PBE run on monoclinic WO3 [P21/c], -2.4% uniaxial strain along [100], other dimensions held (remark: doubtful) finished: hole mass (harmonic mean over directions) = 2.333 m_e
LDA run on Sb2Se3 [Pnma], +2% uniaxial strain along [010] (remark: doubtful) finished: mean electron mass = 0.26 electron masses [experimental value: unstrained Sb2Se3 (Pnma): electron mass = 2.2 m_e]
PBE run on NbAg7 [No. 229] finished: energy of formation = 0.36 eV per atom
LDA run on SnGe3Se3Te [Pm], +1.5% uniaxial strain along [010] finished: mean electron mass = 0.23 electron masses
rVV10 run on Al4B4N7P [No. 6] finished: volume = 11.5 Å³ per atom
LDA run on face-centered cubic Ir finished: bulk modulus = 406 GPa [experimental value: bulk modulus = 383 GPa (fcc, powder, 300 K, diamond-anvil cell x-ray diffraction)]
PBEsol run on TiTaCo6 [No. 123], uniaxially strained by -3% along [100] finished: density of states within about 0.2 eV of the Fermi level = 1.123 states/eV per atom, energy relative to the unstrained cell = 7.831 meV/atom, uniaxial stress, positive in tension = -7.130 GPa
PBEsol run on Pb2CGe [No. 8], -3% (100) biaxial strain, out-of-plane dimension fixed finished: mean in-plane stress, positive in tension = -3.946 GPa